C7H4N3OTl (P-1): theory against experiment

Volume: calculated: r²SCAN+rVV10 11.62 Å³/atom | measured: 12.14 Å³/atom (120 K, diffraction)